As measured, V3Ga (Pm-3n) has a = 4.815 Å (Cr3Si type (A15)). Calculations on A15 V3Ga (Pm-3n) with LAK yield a cell length a of 4.905 Å.

In the lab, YNi (Pnma) shows a = 7.156, b = 4.124, c = 5.515 Å (diffraction, on the paper's own axes). Calculations on FeB-type YNi (Pnma) with GGA-PBEsol yield a cell length a of 7.008 Å, a b of 4.109 Å and a cell parameter along the c axis of 5.373 Å.

With PBE+D3, we obtain for triclinic B10Ba2O17 (#2) a cell length a of 6.759 Å, a b of 9.954 Å, a cell parameter along the c axis of 10.175 Å, an interaxial angle alpha of 76.08 degrees, an angle β between lattice vectors a and c of 82.76 degrees and an interaxial angle gamma of 72.99 degrees.

In experiments on PtSb2 (Pa-3), a = 6.43 Å (powder X-ray diffraction with silicon standard). Calculations on geversite (platinum diantimonide) with rVV10 yield a cell length a of 6.639 Å.

Measurements on KO6Te2Y (Pnma) find a = 13.563, b = 5.991, c = 8.56 Å (298 K, diffraction, on the paper's own axes). With r2SCANh, we obtain for orthorhombic KO6Te2Y (#62) a cell length a of 13.616 Å, a b of 5.998 Å and a cell parameter along the c axis of 8.586 Å.

In the lab, RbFeMo2O8 (P-3m1) shows a = 5.69, c = 7.48 Å. With revPBE+D3, we obtain for RbFeMo2O8 (P-3m1) (remark: D3 may have made this false) a cell length a of 5.760 Å and a cell parameter along the c axis of 7.620 Å.

When FeSi (P213) is measured, a = 4.486 Å (B20 cubic chiral, single crystal, 300 K, single-crystal X-ray diffraction). With HSEsol, we obtain for ε-FeSi (P213) a cell length a of 4.452 Å.

Experiment gives Mn2Mo3O8 (P63mc) a = 5.8, c = 10.242 Å (293 K, diffraction). Calculations on hexagonal Mn2Mo3O8 (#186) with revTPSS yield a cell length a of 5.785 Å and a cell parameter along the c axis of 10.222 Å.